DFT results

Compound & Symmetry & Case & Method & Result & observed \\
\hline
Cu3Bi2 & P-3m1 & - & DFT-PBEsol & mass density 10.27 g/cm^3; mean nearest-neighbour (NN) spacing 2.639 angstrom; lattice constant a 3.729 angstrom; cell parameter along the c axis 8.170 angstrom; Cu-site bond distance averaged over the first neighbor shell 2.685 angstrom & - \\
IrPtSi$_2$ & P4/mmm & - & DFT-PBEsol & mass density 13.53 g/cm^3; mean nearest-neighbour (NN) spacing 2.602 angstrom; lattice constant a 2.894 angstrom; cell parameter along the c axis 6.501 angstrom; average Si-site bond length (12 nearest neighbors) 2.707 angstrom & - \\
zinc-blende Sn$_{0.5}$Si$_{0.5}$ & - & - & DFT-PBEsol & mass density 4.519 g/cm^3; mean nearest-neighbour (NN) spacing 2.597 angstrom; mean separation ⟨d⟩ between tin and its 4 closest neighbors 2.597 angstrom; mean separation ⟨d⟩ between silicon and its 4 closest neighbors 2.597 angstrom & - \\
MgO & Fm$\bar{3}$m & (001) biaxial strain, ε = +2.4% & DFT-PBEsol & mass density 3.454 g/cm^3; mean nearest-neighbour (NN) spacing 2.079 angstrom; min. Mg–1NN distance 2.079 angstrom; longest Mg–X distance (X = first-shell neighbor) 2.159 angstrom; lattice strain Δd/d$_0$ of the (001) planes -1.396 % & unstrained MgO (magnesia, Fm-3m): density = 3.58 g/cm³ \\
InLuO$_3$ & R$\bar{3}$c & - & DFT-r2SCAN & mass density 8.056 g/cm^3; mean nearest-neighbour (NN) spacing 2.069 angstrom; lattice constant a 5.703 angstrom; cell parameter along the c axis 14.83 angstrom; average In-site bond length (3 nearest neighbors) 2.032 angstrom & InLuO3 (P63cm): density = 8.3 g/cm³ \\
B$_2$GaN$_2$P & P3m1 & - & DFT-r2SCAN & mass density 4.256 g/cm^3; mean nearest-neighbour (NN) spacing 1.653 angstrom; lattice constant a 3.018 angstrom; cell parameter along the c axis 7.437 angstrom; average Ga-site bond length (3 nearest neighbors) 1.905 angstrom & - \\
CaLi & P4/mmm & - & DFT-PBEsol & mass density 1.280 g/cm^3; mean nearest-neighbour (NN) spacing 3.409 angstrom; mean separation ⟨d⟩ between calcium and its 12 closest neighbors 3.585 angstrom; mean separation ⟨d⟩ between lithium and its 12 closest neighbors 3.585 angstrom & - \\
zinc-blende GaP & F-43m & -1.5% biaxial strain in the (001) plane & DFT-PBEsol & mass density 4.228 g/cm^3; mean nearest-neighbour (NN) spacing 2.342 angstrom; min. P–1NN distance 2.342 angstrom; longest P–X distance (X = first-shell neighbor) 2.342 angstrom; lattice strain Δd/d$_0$ of the (001) planes 1.326 % & unstrained GaP (zincblende, F-43m): density = 4.14 g/cm³ (300 K) \\
CSi$_3$ & P$\bar{4}$m2 & - & DFT-r2SCAN & mass density 2.721 g/cm^3; mean nearest-neighbour (NN) spacing 2.061 angstrom; lattice constant a 3.428 angstrom; cell parameter along the c axis 4.999 angstrom; average C-site bond length (4 nearest neighbors) 1.992 angstrom & - \\
A15 GeMo$_3$ & - & - & DFT-PBEsol & mass density 10.12 g/cm^3; mean nearest-neighbour (NN) spacing 2.527 angstrom; lattice constant a 4.910 angstrom; average Ge-site bond length (12 nearest neighbors) 2.745 angstrom & density = 9.7 g/cm³ (cubic), a = 4.93 Å (cubic) \\
Cd$_3$Hf & I4/mmm & - & DFT-PBEsol & mass density 10.52 g/cm^3; mean nearest-neighbour (NN) spacing 3.041 angstrom; lattice constant a 4.409 angstrom; cell parameter along the c axis 8.378 angstrom; average Cd-site bond length (12 nearest neighbors) 3.066 angstrom & - \\
NaIn2 & P63/mmc & - & DFT-PBEsol & mass density 5.426 g/cm^3; mean nearest-neighbour (NN) spacing 3.044 angstrom; lattice constant a 5.007 angstrom; cell parameter along the c axis 7.123 angstrom; average Na-site bond length (14 nearest neighbors) 3.422 angstrom & - \\
ordered Cs$_{0.75}$Rb$_{0.25}$H & Pm$\bar{3}$m & - & DFT-PBEsol & mass density 3.408 g/cm^3; mean nearest-neighbour (NN) spacing 3.098 angstrom; lattice constant a 6.196 angstrom; mean separation ⟨d⟩ between cesium and its 6 closest neighbors 3.098 angstrom; mean separation ⟨d⟩ between rubidium and its 6 closest neighbors 3.098 angstrom & - \\
polar LiO$_3$Os & - & - & DFT-PBEsol & mass density 8.365 g/cm^3; mean nearest-neighbour (NN) spacing 1.927 angstrom; lattice constant a 5.045 angstrom; cell parameter along the c axis 13.25 angstrom; average Os-site bond length (6 nearest neighbors) 1.946 angstrom & a = 5.046, c = 13.239 Å (10 K, neutron powder diffraction) \\
zinc-blende AlAs & F$\bar{4}$3m & -1% [001] uniaxial strain & DFT-PBEsol & mass density 3.707 g/cm^3; mean nearest-neighbour (NN) spacing 2.457 angstrom; min. Al–1NN distance 2.457 angstrom; longest Al–X distance (X = first-shell neighbor) 2.457 angstrom; mean strain normal to the load axis 0.340 % & unstrained AlAs (zincblende, F-43m): density = 3.74 g/cm³ (300 K) \\
AgBiTe$_2$ & R$\bar{3}$m & - & DFT-PBEsol & mass density 8.441 g/cm^3; mean nearest-neighbour (NN) spacing 2.998 angstrom; lattice constant a 4.346 angstrom; cell parameter along the c axis 20.64 angstrom; average Te-site bond length (6 nearest neighbors) 3.045 angstrom & AgBiTe2 (phase not stated): density = 8.14 g/cm³ (X-ray density) \\